Calculated properties

Compound; Space group; Case; Theory; Result; observed
clinopyroxene MgGeO3; -; -; GGA-PBE; "unit-cell parameter a 9.718 Å; unit-cell edge length b 9.053 Å; c 5.227 Å; calculated density 4.266 g/cm^3; mean distance to the closest neighbouring atom 1.820 Å; conventional unit-cell parameter β 101.1 °"; "a = 9.604, b = 8.937, c = 5.16 Å (298 K, X-ray powder diffraction, on the paper's own axes); MgGeO3 (ilmenite, R-3): density = 4.97 g/cm³"
maslovite (PtBiTe); -; -; r²SCAN; near-Fermi-level density of states (DOS, window half-width ≈ 0.4 eV) 0.434 states/eV per atom; -
YScN2; P4/mmm; (110) surface, 4.7 Å film; DFT-LDA; EA 2.88 eV; -
t-ZrO2(100) surface; -; 14.3 Å film; GGA-PBE; EA 2.22 eV; ZrO2 (phase not stated): electron affinity = 2.5 eV
Hf2ZrS4Te2; C2/m; atomically thin sheet, 1 layer; PBE+D3(BJ); EA 5.05 eV; -
HfNb2VC4(11-20) surface; R3m; 6.3 Å film; GGA-PBE; surface energy γ 3.02 J/m2; -
ordered AlP0.2As0.8; R3m; -; PET-OMat-S (machine-learned potential); "elastic stiffness coefficient c44 36.37 GPa; Poisson's ratio (Voigt–Reuss–Hill average) 0.255; theoretical Vickers hardness (H_v, empirical model) 6.198 GPa; longitudinal sound speed in the polycrystalline material 6.091 km/s; isotropic aggregate V_S 3.494 km/s; elastic Debye temperature θ_D 406.4 K"; -
PtNiAlAs; Pmn21; -; DFT-LDA; near-Fermi-level density of states (DOS, window half-width ≈ 0.2 eV) 0.319 states/eV per atom; -